Calculated properties

We ran PET-OMat-S (machine-learned potential) on Al2NP (R3m) (Pm order with 50% unlike pairs) and found that its atomic volume is 15 Å³ per atom.
We ran GGA-PBE on SbAlPAs (P3m1, No. 156) and found that its atomic volume is 28 Å³ per atom.
We ran PBEsol+D3 on zinc-blende AlP (F-43m, No. 216) and found that its atomic volume is 20 Å³ per atom.
When TiCs4GeCl12 (R-3m, No. 166) (under 4 GPa pressure) is calculated with GGA-PBE, the atomic volume is 26 Å³ per atom.
We ran MACE-MPA-0 (machine-learned potential) on NiCoPd (P-6m2, No. 187) and found that its atomic volume is 13 Å³ per atom.
We ran SevenNet-0 (machine-learned potential) on InAlS3 (P63/mmc) and found that its atomic volume is 21 Å³ per atom.
When PtTe (R-3m, No. 166) (-1% equibiaxial strain in (0001)) is calculated with PBE+D3(BJ), the atomic volume is 22 Å³ per atom. Experiment gives unstrained PtTe (R-3m) a volume of 22.65 Å³/atom (diffraction).
When AlN is calculated with DFT-LDA, the atomic volume is 10 Å³ per atom. Experimentally, it has a volume of 10.43 Å³/atom (diffraction).